SrC2N2Se2 in C2/c, -3.6% uniaxial strain along [001] by PET-MAD-S 1.6 (machine-learned potential) → energy relative to the unstrained cell 3.262 meV/atom, uniaxial stress, positive in tension -1.494 GPa
Al2NP in P3m1, +2% biaxial strain in the (0001) plane by DFT (LDA) → volume 15 Å³ per atom
lead strontium titanium oxide (PbSrTi2O6) in Amm2, #38 by DFT-PBE → electron effective mass 0.72 electron masses
SiGe in Pmma, #51, (100) plane strained biaxially by +1.2% by DFT-PBE → longest distance from Ge to its first shell of neighbours 2.479 Å, strain normal to the (100) plane -0.493 %
LiSbCrO4 in P4_322, #95 by DFT-r2SCAN → magnetic moment 0.0 μB per atom
rhombohedral BiFeO3 by vdW-DF-C09 → magnetic moment 0.0 μB per atom; vs experiment: BiFeO3 (perovskite): saturation moment per atom 0.01 μB (in a saturating field, 5 K, weak ferromagnetism of canted antiferromagnet, epitaxial film, SQUID magnetometry)
Li2InAl intermetallic in Fm-3m, #225 by PET-MAD-S 1.6 (machine-learned potential) → volume 17 Å³ per atom
sodium lithium niobium oxide (NaLiNb2O6) in R3, #146, (11-20) plane strained biaxially by -1% by DFT-PBEsol → lattice constant c 13.67 Å, density 4.614 g/cm³, mean distance to the nearest neighbour 1.953 Å, shortest distance from Nb to its first shell of neighbours 1.876 Å, longest distance from Nb to its first shell of neighbours 2.125 Å, strain normal to the (11-20) plane 0.663 %
cerium lanthanum telluride (CeLaTe6), ultrathin sheet, in-plane strain: +0.5%, biaxial by DFT-PBEsol → work function 4.8 eV
niobium selenide (NbSe2), ultrathin sheet, in-plane strain: +2.4%, biaxial by DFT-PBEsol → mean distance to the nearest neighbour 2.607 Å, height between the outermost atoms 3.290 Å, shortest distance from Nb to its first shell of neighbours 2.607 Å, longest distance from Nb to its first shell of neighbours 2.607 Å
ZrSiC2 in R3m by DFT (LDA) → electron effective mass 0.48 electron masses
hafnium tungsten carbide (Hf2W2C3) in R-3m, #166, +1% strain applied along the [0001] axis by DFT-PBE → volume 13 Å³ per atom
ScInAl2N4 in P3m1, at 4.5 GPa by HSE03 → computed band gap 2.6 eV
silver gold antimonide (AgAu4Sb) in P-6m2, #187 by DFT-PBEsol → density of states within about 0.2 eV of the Fermi level 0.305 states/eV per atom
VSeNbO6 in Ima2, #46 by PBE+U → lattice constant a 6.200 Å, lattice constant b 11.05 Å, lattice constant c 7.594 Å
D022 TaGa3 by MS2 (remark: doubtful) → mean Fermi velocity 3.795 10⁵ m/s
vanadium carbide (VC) in P-6m2, #187 by MACE-MPA-0 (machine-learned potential) → volume 9 Å³ per atom; vs experiment: VC (Fm-3m): volume 9.14 Å³/atom (diffraction)
KBiHf2O6 in Amm2 by DFT-PBE → longest distance from K to its first shell of neighbours 3.621 Å
As2Se3, ultrathin sheet by DFT (LDA) → electron affinity 4.6 eV
tin germanide (SnGe) in I-4m2, #119, at p = 6 GPa by PET-OMAD-S (machine-learned potential) → volume 21 Å³ per atom
aluminum tantalum selenide (AlTaSe4) in P-6m2, #187 by optB88-vdW → volume 22 Å³ per atom
HfGeSiO6 in P2 by rSCAN (remark: doubtful: it includes the strain energy of another functional's geometry) → formation energy -2.7 eV per atom
Mo4Te3S5 in Cm by HSE06@PBE → computed band gap 1.0 eV
SiC in P6_3mc, #186, (0001) plane strained biaxially by -1% by PET-OMat-S (machine-learned potential) → volume 10 Å³ per atom; vs experiment: unstrained SiC (R3m): volume 10.33 Å³/atom (diffraction)
magnesium cadmium telluride (MgCd2Te3) in P3m1, #156 by PET-OMat-S (machine-learned potential) (remark: without LO-TO splitting) → highest zone-center phonon 249 cm⁻¹
WMoN2 in Imm2, +2% uniaxial strain along [100], other dimensions held by DFT-r2SCAN → mean distance to the nearest neighbour 2.171 Å, shortest distance from Mo to its first shell of neighbours 2.166 Å, longest distance from Mo to its first shell of neighbours 2.230 Å
copper gallium oxide (Cu4Ga2O7) in P6_3/mmc, #194 by DFT-r2SCAN → magnetic moment 0.3 μB per atom
indium gallium tungsten oxide (In3Ga3WO12) in R3, #146, (0001) plane strained biaxially by +1% by r2SCAN+rVV10 → volume 11 Å³ per atom
indium gallium aluminum phosphide (In3Ga2Al3P8) in Cm, #8, (001) plane strained biaxially by -0.75% by DFT-r2SCAN → lattice constant a 25.86 Å, lattice constant b 3.944 Å, lattice constant c 6.932 Å, density 3.833 g/cm³, mean distance to the nearest neighbour 2.385 Å, shortest distance from Al to its first shell of neighbours 2.340 Å
HfSiC2 in R3m, #160, shear strain of +1.12% between the [11-20] and [1-100] directions by DFT (LDA) → lowest optical phonon at the zone centre (negative if imaginary) 124.0 cm⁻¹
IrNi2Cu in Pmmm by MACE-MPA-0 (machine-learned potential) → volume 12 Å³ per atom
Cd2SeTe in R3m by DFT (LDA) → computed band gap 0.0 eV